First-principles data

| Crystal | Space group | System | Functional | Result | observed |
|---|---|---|---|---|---|
| Sr2NdFe3O9 | P-3c1, No. 165 | - | r2SCAN+U | ρ 6.06 g/cc; energy above the convex hull of competing phases -2 meV atom⁻¹ | - |
| Li4SiS4 | P42/nmc, No. 137 | - | PBEsol | ρ 1.79 g/cc | Li4SiS4 (orthorhombic, Pnma): density 1.864 g/cm³ (calculated from X-ray cell) |
| Cs3Sr2Cl7 | I4/mmm, No. 139 | - | r2SCAN | V/N 38 Å³/atom | - |
| Li3TaO4 | P2/c | - | r2SCAN | ρ 5.92 g/cc; cohesive energy per atom 5.71 eV atom⁻¹ | - |
| TiNb2Sn | P42/mmc, No. 131 | - | r2SCAN | calculated E_g 0.0 eV | - |
| Zn2P2S6 | C2, No. 5 | - | HSE06 | calculated E_g (direct) 3.52 eV | - |
| Cs2PdF4 | P4/mmm, No. 123 | - | r2SCAN+rVV10 | K_0 22 GPa | - |
| Be4CN4 | Cmcm, No. 63 | - | PBE | ρ 2.97 g/cc; energy above the convex hull of competing phases 208 meV atom⁻¹; cohesive energy per atom 5.45 eV atom⁻¹ | - |
| RbAu2TaTe4 | P2, No. 3 | - | r2SCAN | formation energy from the elements -0.5 eV atom⁻¹ | - |
| ZrOs2Si2 | I4/mmm, No. 139 | - | r2SCAN | formation energy from the elements -0.7 eV atom⁻¹ | - |
| Cr(SO4)Cl | P4/nmm, No. 129 | - | r2SCAN | ρ 3.27 g/cc; energy above the convex hull of competing phases 52 meV atom⁻¹; cohesive energy per atom 4.37 eV atom⁻¹ | - |
| BaSrTiGeO6 | F-43m, No. 216 | - | r2SCAN | magnetic moment per atom 0.0 Bohr magnetons per atom | - |
| LiTiPdAl | F-43m, No. 216 | - | HSE06 | calculated E_g 1.1 eV | - |
| SrSb | P-6m2, No. 187 | - | derived from the RPA on formation and cohesion (on PBEsol's orbitals) | energy of formation of the compound per atom of strontium at the RPA level -2.14 eV | - |
| Sr4HfN4 | Cmcm | no spin | PBE | V/N 20 Å³/atom | - |
| Mn2Ir4P | I4/mmm, No. 139 | - | r2SCAN | V/N 14 Å³/atom | - |
| InIrS3 | Fddd, No. 70 | spin-restricted | r2SCAN | formation energy from the elements -0.6 eV atom⁻¹ | - |
| Ag2AuSbTe3 | Cc, No. 9 | - | r2SCAN+rVV10 | magnetic moment per atom 0.0 Bohr magnetons per atom | - |
| CsMgI3 | Pm-3m | - | rev-vdW-DF2 | magnetic moment per atom 0.0 Bohr magnetons per atom | - |
| Na5Hg3 | Cmmm, No. 65 | - | PBE | formation energy from the elements -0.2 eV atom⁻¹ | - |
| NaCrTe2 | P-3m1, No. 164 | - | PBE | V/N 27 Å³/atom | - |
| MnV2O5 | Cmcm | - | r2SCAN+U | energy above the convex hull of competing phases 24 meV atom⁻¹ | - |
| Mn2TiO6 | P1, No. 1 | - | r2SCAN+rVV10 | largest site-resolved magnetic moment 2.43 μB; magnetization 0.00 T; energy by which FM order is favored over the best competing order -23 meV per magnetic atom | - |
| NiFe5O6F2 | R-3m | - | r2SCAN | formation energy from the elements -1.6 eV atom⁻¹ | - |
| YFeO3 | R3c, No. 161 | - | r2SCAN+U | magnetic moment per atom 0.0 Bohr magnetons per atom | - |
| CoO | P63/mmc, No. 194 | - | r2SCAN+U | V/N 10 Å³/atom | CoO (Fm-3m): volume 9.65 Å³/atom (diffraction) |
| PbCdF4 | I41/amd, No. 141 | - | r2SCAN | magnetic moment per atom 0.0 Bohr magnetons per atom | - |
| CsMnPO4 | R-3, No. 148 | - | r2SCAN+U | ρ 4.08 g/cc; energy above the convex hull of competing phases 33 meV atom⁻¹ | - |
| TlTaXeCl6 | F-43m, No. 216 | - | r2SCAN+rVV10 | V/N 30 Å³/atom | - |
| CaSmAlO4 | I4mm | - | r2SCAN | formation energy from the elements -3.5 eV atom⁻¹ | - |
| SrTi2O2F4 | I4/mmm, No. 139 | double counting: following, kelvin: 600 | PBEsol+DMFT at 600 K, paramagnetic | PM-state E_gap (DMFT) 0.0 eV; m*/m_band (DMFT) 1.8; γ_DMFT per f.u. 14.7 mJ/(mol K²); largest long-lived local moment along one axis in paramagnetic DMFT 0.3 μB; max. local √⟨m_z²⟩ (DMFT) 1.30 μB | - |
| PbF4 | I41/a, No. 88 | - | PBE | formation energy from the elements -1.8 eV atom⁻¹ | PbF4 (I4/mmm): formation enthalpy -225.1 kcal/mol (single crystal, 298 K) |